- TiNb3C2N2 (R3m): r2SCAN unit-cell edge length a 3.115 Å, c lattice constant 30.73 Å
- δ′-dititanium nitride, point defect Mo_{Ti}, 1 of 20 replaced: r2SCAN unit-cell edge length a 4.133 Å, c lattice constant 8.813 Å, mean distance between the dopant and its 3 nearest neighbours 2.114 Å, volumetric strain based on volume per atom -0.236 %
- CuSiO3 (copper metasilicate) (Pmma), point defect Sn_{Si}, 1 of 6 replaced: r2SCAN+rVV10 (remark: not the ground state) unit-cell edge length a 8.282 Å, cell length b 2.887 Å, c lattice constant 4.779 Å, mean distance between the dopant and its 4 nearest neighbours 1.941 Å, volumetric strain based on volume per atom 1.990 %
- Ir2La5Sn (Fmmm), point defect Al_{Sn}, 1 of 4 replaced: r2SCAN unit-cell edge length a 11.49 Å, cell length b 11.47 Å, c lattice constant 14.15 Å, mean distance between the dopant and its 10 nearest neighbours 3.467 Å, volumetric strain based on volume per atom -0.457 %
- hexagonal boron nitride, point defect Pb_{B}, 1 of 24 replaced: r2SCAN+rVV10 unit-cell edge length a 2.508 Å, c lattice constant 8.456 Å, mean distance between the dopant and its 3 nearest neighbours 2.227 Å, volumetric strain based on volume per atom 30.32 %
- Zn3Mo2O9 (P21/m): HSE06 unit-cell edge length a 7.837 Å, cell length b 7.132 Å, c lattice constant 8.466 Å, interaxial angle β in the conventional cell 117.4 ° [measured: a = 7.757, b = 7.132, c = 8.37 Å (diffraction, on the paper's own axes)]
- Cu2NiPt (I4/mmm), point defect Rh_{Ni}, 1 of 8 replaced: r2SCAN unit-cell edge length a 3.691 Å, c lattice constant 7.274 Å, mean distance between the dopant and its 12 nearest neighbours 2.626 Å, volumetric strain based on volume per atom 1.249 %
- Sr3CaIrO6 (R-3c), P substituting for O, 1 in 24: r2SCAN unit-cell edge length a 9.808 Å, c lattice constant 11.59 Å, avg. dopant–NN distance 2.197 Å, volumetric strain based on volume per atom 2.846 %
- C3N3V2Zr4 (P3m1): r2SCAN (remark: doubtful) unit-cell edge length a 3.218 Å, c lattice constant 15.34 Å
- L10 FeNi: PBEsol unit-cell edge length a 2.467 Å, c lattice constant 3.533 Å, mass per unit volume 8.842 g/cm^3, mean nearest-neighbor separation 2.467 Å, average distance from Ni to its 12 nearest neighbors 2.478 Å [measured: a = 2.533, c = 3.582 Å (diffraction); FeNi (tetrataenite, P4/mmm): density 8.275 g/cm³ (calculated from cell)]
- CrF7Na2Ni (Imma): r2SCAN (remark: not the ground state) unit-cell edge length a 7.147 Å, cell length b 10.21 Å, c lattice constant 7.395 Å [measured: a = 7.183, b = 10.224, c = 7.414 Å (diffraction, on the paper's own axes)]
- La2Mg4PdPt (Amm2): r2SCAN unit-cell edge length a 8.324 Å, cell length b 4.337 Å, c lattice constant 10.47 Å, mass per unit volume 5.946 g/cm^3, mean nearest-neighbor separation 2.842 Å, smallest interatomic separation 2.795 Å
- Au6LaSi2 (P4/mmm): r2SCAN unit-cell edge length a 4.443 Å, c lattice constant 8.548 Å
- In2HgTe2 (P-1): r2SCAN unit-cell edge length a 4.303 Å, cell length b 6.177 Å, c lattice constant 11.71 Å
- chalcopyrite zinc silicon arsenide, point defect Nb_{Zn}, doped with 6.25% niobium: r2SCAN unit-cell edge length a 5.623 Å, c lattice constant 10.93 Å, mean distance between the dopant and its 4 nearest neighbours 2.513 Å, volumetric strain based on volume per atom 0.643 %
- Ni4Pd3PtSi8 (Pm): r2SCAN unit-cell edge length a 5.346 Å, cell length b 6.833 Å, c lattice constant 5.847 Å